crystal, symmetry, case, method, remark, result, expt.
TaCo4Ga3, I4/mmm, "(100) surface, 6.1 Å film", r²SCAN, -, electronic DOS in a window of about ±0.2 eV centered on the Fermi energy 0.539 states/eV per atom; spin polarization around the Fermi energy -19.25 %; maximum spin magnetic moment on a single atom 1.192 Bohr magnetons, -
Hf3InN2, "P6_3/mmc, hexagonal", "silicon substituting for indium, substituted fraction x = 1/6", HSE06, doubtful: it includes the strain energy of another functional's geometry, substitution energy E_sub -0.2 eV, -
In7P4Sb3, "P1, triclinic", "neutral vacancy on the phosphorus sublattice (site 3 of 4), 28-atom host supercell, chemical potentials taken from the elemental phases", PBEsol, -, formation energy E_f 2.1 eV, -
KAg3ZrSe2S2, Cmm2, -, HSE06, -, mixing energy relative to KAg3ZrSe4 and KAg3ZrS4 in the P-43m structure -3.55 meV atom⁻¹, -
V5Ru2, "C2/m, monoclinic", -, PBEsol, -, θD from the mean sound velocity 517.5 K, -
ScNi2Ge2, "I4/mmm, tetragonal", "(100)-oriented surface, 3.9 Å slab", vdW-DF-C09, -, electronic DOS in a window of about ±0.2 eV centered on the Fermi energy 0.644 states/eV per atom, -
BaMgSe2O8, "R-3, rhombohedral", -, HSE06, doubtful, direction-averaged hole mass mh (harmonic mean) 2.711 mₑ, -
Fe5Ge, P-3m1, -, r²SCAN, -, total magnetic moment per atom 2.1 μB per atom, -
SrPdSb, "P6_3/mmc, hexagonal", "neutral boron interstitial, 24-atom host supercell, chemical potentials taken from the elemental phases", HSE06, doubtful: it includes the strain energy of another functional's geometry, formation energy E_f 1.1 eV, -
In4GaAlAs6, "C222, orthorhombic", "cadmium substituting for indium (site 1 of 2), substituted fraction x = 1/8", MS-PBEl, doubtful: it includes the strain energy of another functional's geometry, substitution energy E_sub 0.8 eV, -
Rh3Ni, "Pmmm, orthorhombic", "(110)-oriented surface, 4.3 Å slab", LDA, doubtful: the smearing may have much effect on the result, total magnetic moment per atom 0.0 μB per atom, -
CrFe3Ir4, "I4/mmm, tetragonal", "(100)-oriented surface, 5.6 Å slab", PBEsol, doubtful, surface energy per unit area 3.2 J/m², -
Sc2Zr3C4, "C2/m, monoclinic", -, PBEsol, without LO-TO splitting, top zone-centre optical mode 623 cm⁻¹, -
ZrTaCSn, P-3m1, "B substituting for C (next to 6 Zr), 1 in 8", MACE-MPA-0 (machine-learned potential), -, substitution energy E_sub 1.0 eV, -
Au4In3Sb, "Pmm2, orthorhombic", "mercury substituting for gold (next to 2 Au, 3 In and 4 Sb), doped with 6.25% mercury", r²SCAN, -, electronic DOS in a window of about ±0.4 eV centered on the Fermi energy 0.318 states/eV per atom, -
delafossite ScCuO2, R-3m, "(11-20) surface, 6.4 Å film", HSE06, -, calculated band gap Eg 3.6 eV, "bulk ScCuO2 (3-layer polytype, R-3m): optical gap = 3.88 eV (powder, UV-vis absorption spectra)"